Calculated properties

We ran DFT-r2SCAN on Rb2B11C [P4mm, tetragonal] and found that its magnetic moment is 0.00 μB per atom.
Experimentally, CsAu (Pm-3m) has a volume of 38.60 Å³/atom (293 K, diffraction). We ran DFT-r2SCAN on CsAu [P-62m] and found that its volume is 42.4 Å³ per atom.
We ran r²SCAN+U on ZnMn3O6 [R3] and found that its largest atomic moment is 4.04 μB, its magnetisation is 0.00 T and its lead of parallel spins over the best other order is -3 meV per magnetic atom.
We ran r²SCAN+rVV10 on Pt3KBr7 [R3, rhombohedral] and found that its magnetic moment is 0.00 μB per atom.
We ran r²SCAN+U on NiF3 [R-3] and found that its lead of parallel spins with both orders on one structure is 10.8 meV per magnetic atom, its change of the lead of parallel spins for each 1% more volume is 0.41 meV per magnetic atom, its excess volume of parallel spins over the opposed order is 0.14 % and its size of the moments with parallel spins over that in the opposed order is 1.06.
We ran r²SCAN+rVV10 on NaFeSe2 [C2/c] and found that its magnetic moment is 0.00 μB per atom.
When Be2ReBC [P63/mmc, hexagonal] (nonmagnetic calculation) is calculated with DFT-r2SCAN, the formation energy is -0.08 eV per atom.
Measurements on VCo2O4 (spinel, Fd-3m) find a saturation moment per atom of 0.03 μB. When VCo2O4 [R3m, rhombohedral] is calculated with DFT-r2SCAN, the magnetisation is 0.65 T, the size of the spin polarisation at Fermi level is 100 % and the lead of parallel spins over the best other order is -48 meV per magnetic atom.
When Mn2Cu2OTe2 [I4/mmm, tetragonal] is calculated with DFT-r2SCAN, the volume is 18.3 Å³ per atom.
Experimentally, InK3F6 (Fd-3) has a volume of 17.36 Å³/atom (diffraction). When InK3F6 [P21/c, monoclinic] is calculated with DFT-r2SCAN, the volume is 17.6 Å³ per atom.
We ran r²SCAN+rVV10 on PtPbF6 [R-3, rhombohedral] and found that its volume is 12.8 Å³ per atom.
When WBI2Cl4 [Pmm2, orthorhombic] is calculated with r²SCAN+D4, the density is 4.00 g/cm³.
We ran PBEsol+DMFT at 600 K on CoAcO3 [Imma, orthorhombic] (double counting: following, kelvin: 600) and found that its magnetic ions' share of the states at the poorer edge of that gap is 0.0 %.
We ran DFT-HSE06 on Ge2OsS2 [P21/c, monoclinic] and found that its calculated band gap is 0.84 eV.
When Ag2MgO2 [P41212] is calculated with DFT-HSE06, the magnetic moment is 0.00 μB per atom.
We ran PBEsol, at 300 K with vibrations on AuLu3Rb2O6 [R-3m, rhombohedral] and found that its volume at 300 K with vibrations by PBEsol is 15.94 Å³ per atom.